Calculated properties

formula  space group  theory  remark  calculated band gap [eV]  experiment
ZnInGeAs3  C2221  HSE06 hybrid DFT  -  0.74  -
Ge2SeS  Pmn21  r2SCAN+D4  -  1.27  Ge2SeS (alloy, Pnma): band gap = 1.28 eV (optical absorption)
trigonal Be$_{4}$GeTe$_{5}$  #156  HSE06 hybrid DFT  -  1.45  -
monoclinic Na$_{2}$PbNiO$_{4}$  #12  r2SCAN+U  -  1.29  -
cubic Lu$_{2}$Ge$_{3}$O$_{9}$  #198  r2SCANh  -  5.57  -
BaSr₃Er₂Nb₂O₁₂  Cm  HSE06 hybrid DFT  4f levels left out  4.78  -
rhombohedral Ba$_{4}$Zr$_{2}$SnTeO$_{12}$  #146  HSE06 hybrid DFT  -  3.29  -
rhombohedral SrHfTaVCo$_{2}$RuSb$_{4}$  #160  DFT (PBEsol)  without spin-orbit coupling  0.07  -
Rb2Si4O9  P-1  r2SCAN meta-GGA  -  5.14  -
tetragonal Ba$_{2}$ZnF$_{6}$  #139  HSE06 hybrid DFT  -  7.34  -
monoclinic CsK$_{3}$ZnO$_{3}$  #9  r2SCAN meta-GGA  -  1.93  -
alpha-AgGaO$_{2}$  #166  r2SCAN meta-GGA  -  1.10  optical gap = 2.38 eV (optical onset)
HgGa2Si6Se2  R-3m  TASK  -  1.43  -
rhombohedral ordered Sn$_{0.5}$Ge$_{0.5}$Se  #160  HSE06+D3  -  0.40  -
tetragonal HgAl$_{2}$SiSb$_{4}$  #82  HSE06 hybrid DFT  -  0.74  -
hexagonal AlN  #184  HSEsol  -  4.59  AlN (phase not stated): band gap = 6.2 eV (extrapolated to 0 K, Varshni fit)
CaMgHf3C2O3  R3m  r2SCAN meta-GGA  -  0.00  -
chalcopyrite ZnSnAs$_{2}$  -  HSE06 hybrid DFT  -  0.67  band gap = 0.7 eV (polycrystal, thermal gap from Arrhenius slope of high-temperature conductivity)
hexagonal TiCuSn  #186  r2SCAN+rVV10  -  0.00  -
tetragonal Mg$_{2}$ZnAs$_{2}$  #142  HSE06 hybrid DFT  -  1.58  -
In7GaSe8  R3m  HSE06 hybrid DFT  -  1.28  -
Sr2Fe3O3Se2  Pbam  HSE06 hybrid DFT  -  3.22  -
tuite (Ca$_{3}$(PO$_{4}$)$_{2}$)  -  HSE06 hybrid DFT  -  7.48  -
La3AlO6  Cmc21  r2SCAN meta-GGA  -  4.72  -